DFT results

Sc2InAl (P4/mmm)
functional: MS-B86bl
volume: 21.2 Å³ per atom

Rh2Sb (Fm-3m)
functional: DFT (r2SCAN)
volume: 17.9 Å³ per atom
expt.: Rh2Sb (Pnma): volume 15.89 Å³/atom (diffraction)

MgV2Se4 (C2/m)
functional: DFT (r2SCAN)
remark: doubtful: a missing or small moment may come from starting with too little spin, or none
volume: 19.2 Å³ per atom

ZrTiO4 (C2), (001) biaxial strain, ε = -1.5%
functional: MS-PBEl
remark: doubtful
volume: 13.0 Å³ per atom

CsCl-type CoFe
functional: PET-OMat-S (machine-learned potential)
volume: 11.5 Å³ per atom
expt.: volume 11.66 Å³/atom (diffraction)

K2LiSb (F-43m)
functional: DFT (r2SCAN)
volume: 30.3 Å³ per atom

GaAlN2 (Pmc2_1), (001) biaxial strain, ε = -3%
functional: MACE-MPA-0 (machine-learned potential)
volume: 10.6 Å³ per atom

SnGe2SiTe8 (P-4)
functional: DFT (r2SCAN)
remark: doubtful: it relaxed to a cell whose proportions differ from the given one's by over 8%
volume: 36.9 Å³ per atom

IrPdCuGa (F-43m)
functional: optB88-vdW
volume: 14.0 Å³ per atom

NbRu5 (P-62m)
functional: r2SCAN+rVV10
volume: 14.1 Å³ per atom

Al2BiSbTe4 (P2/m), at 3 GPa
functional: DFT-LDA
volume: 25.5 Å³ per atom

B20 RuGe (P2_13), +1% uniaxial deformation along [110]
functional: SevenNet-0 (machine-learned potential)
volume: 14.7 Å³ per atom

Rh2CoSb (I4/mmm)
functional: DFT (r2SCAN)
volume: 14.6 Å³ per atom

GaSc3SeTe5 (Pm)
functional: rVV10
volume: 29.6 Å³ per atom

GeAs2Te4 (R-3m), (0001) biaxial strain, ε = +2.4%
functional: r2SCAN+rVV10
volume: 28.3 Å³ per atom

Ba2CaZn (Cmm2)
functional: PET-OMAD-S (machine-learned potential)
volume: 39.5 Å³ per atom

YNiCuSi2 (I-4m2)
functional: hybrid DFT (HSE06)
volume: 15.2 Å³ per atom

InB3Sb2As2 (Amm2)
functional: hybrid DFT (HSE06)
volume: 19.2 Å³ per atom

InGe (P4/mmm)
functional: hybrid DFT (HSE06)
volume: 22.4 Å³ per atom

Mn2IrB2 (Cmmm)
functional: r2SCAN+rVV10
volume: 10.0 Å³ per atom

LaPtGaN (P4/nmm)
functional: optB88-vdW
volume: 18.1 Å³ per atom

wurtzite CdSe (P6_3mc)
functional: bond-order (force field)
volume: 27.6 Å³ per atom
expt.: volume 28.05 Å³/atom (diffraction)

HgZn3TeS3 (Cm)
functional: PET-OMAD-S (machine-learned potential)
volume: 22.7 Å³ per atom

SrPdP (I4_1md)
functional: MACE-MPA-0 (machine-learned potential)
volume: 22.1 Å³ per atom

Cu2FeI4 (I-42m)
functional: DFT (r2SCAN)
volume: 31.6 Å³ per atom

AlCl3 (R-3c)
functional: DFT (PBEsol)
volume: 20.0 Å³ per atom
expt.: AlCl3 (C2/m): volume 22.09 Å³/atom (diffraction)

GeSi3C3Sn (Cm), (010) biaxial strain, ε = +1%
functional: DFT (PBEsol)
volume: 14.0 Å³ per atom

NbTi5C6 (P-3m1), +3% uniaxial strain along [0001]
functional: PET-MAD-S 1.6 (machine-learned potential)
volume: 10.6 Å³ per atom

MoRuCu (I4mm)
functional: optB88-vdW
volume: 13.9 Å³ per atom

BeNaAgSiSe4 (I-4), -0.8% uniaxial deformation along [110]
functional: DFT (PBEsol)
volume: 22.4 Å³ per atom

Ta2NbCN2 (Cm)
functional: DFT (PBEsol)
volume: 10.8 Å³ per atom

Te (Pm-3m), under 3 GPa pressure
functional: PET-OMAD-S (machine-learned potential)
volume: 29.6 Å³ per atom
expt.: Te (P3121) at ambient pressure: volume 33.99 Å³/atom (diffraction)